Calculated properties

According to TM, Mg₂O₃Pb (Immm, no. 71) has a calculated smallest direct gap of 1.778 eV.

According to sX-LDA, Pb₄Se₃SnTe₂ (I4mm, no. 107) has a calculated smallest direct gap of 0.508 eV.

At the HSE06 level, titanite-type CaGe2O5 (C2/c) (at 12 GPa) shows a calculated smallest direct gap of 5.348 eV and a median energy of the optical transitions of 12.74 eV.

According to HSE06+D3, CClN (I4mm, no. 107) (4.5 GPa) has a calculated smallest direct gap of 5.923 eV and a hole mass (harmonic mean over directions) of 1.102 m_e.

At the r²SCAN level, Bi₄O₁₂Sn₃ (I4/mmm, no. 139) shows a calculated smallest direct gap of 2.760 eV.

At the HSE06+D3 level, xenon (Fm3̄m, no. 225) (4.5 GPa) shows a calculated smallest direct gap of 7.734 eV and a hole mass (harmonic mean over directions) of 0.778 m_e. In the lab, Xe (solid, Fm-3m) at ambient pressure shows a band gap of 9.33 eV.

According to HSE06+D3, carbon dioxide (Pnma, no. 62) (4 GPa) has a calculated smallest direct gap of 8.751 eV.

At the HSE06 level, Ba₃O₉SrTa₂ (P6₃/m, no. 176) shows a calculated smallest direct gap of 5.827 eV.

At the HSE06 level, orthorhombic AgCNS (+2% strain applied along the [001] axis) shows a calculated smallest direct gap of 3.566 eV.

At the r²SCAN level, SeTe₅Y₄ (C2/m, no. 12) ((010) in-plane biaxial strain of +2.4%) (remark: doubtful: the gap is so narrow that the bands may be crossed or inverted) shows a calculated smallest direct gap of 0.139 eV.

At the PBEsol level, B₃Ga₄N₇ (R3m, no. 160) shows a calculated smallest direct gap of 2.619 eV.

At the HSE06 level, RhSnTe (P21/c) shows a calculated smallest direct gap of 0.697 eV.

According to PBEsol, CaHf₃O₉Pb₂ (Cmmm, no. 65) has a calculated smallest direct gap of 3.084 eV.

According to PBEsol, O₇Sc₂Zr₂ (Fd3̄m, no. 227) has a calculated smallest direct gap of 1.744 eV.

At the r²SCAN level, CdTiO3 (Pnma) shows a calculated smallest direct gap of 2.616 eV. In the lab, it shows a band gap of 2.8 eV (powder, diffuse reflectance).

According to rev-vdW-DF2, S₁₀Sn₄Zr (P3̄m1, no. 164) has a calculated smallest direct gap of 1.410 eV.

According to ωB97X, C₄H₃IN₂ (P2₁/c, no. 14) (at the lattice parameters of C₄H₃BrN₂) has a calculated smallest direct gap of 8.368 eV.

At the PBEsol level, Na4BaAs2 (R-3m) (+3% biaxial strain in the (10-10) plane) shows a calculated smallest direct gap of 0.372 eV.

At the HSE06 level, HgMoO4 (I41/a) shows a calculated smallest direct gap of 3.041 eV and a hole mass (harmonic mean over directions) of 2.223 m_e.

According to LDA, Na₃PTe₄ (Pmn2₁, no. 31) has a calculated smallest direct gap of 1.045 eV.

According to B3LYP, Pb3ZrTi2O9 (Pm) (+2.4% uniaxial strain along [001]) has a calculated smallest direct gap of 3.949 eV.

At the mBJ level, Ge4SSe3 (Pm) (+2% uniaxial strain along [010]) shows a calculated smallest direct gap of 1.390 eV.

At the r²SCAN+D3(BJ) level, SSe₂ (P2₁, no. 4) ((001) in-plane biaxial strain of -1.2%) (remark: doubtful: it relaxed to a cell whose proportions differ from the given one's by over 8%) shows a calculated smallest direct gap of 1.595 eV.

According to DD-RSH-CAM, C₂N₂S₃ (Pnma, no. 62) (at the lattice parameters of C₂N₂Se₃) has a calculated smallest direct gap of 5.571 eV.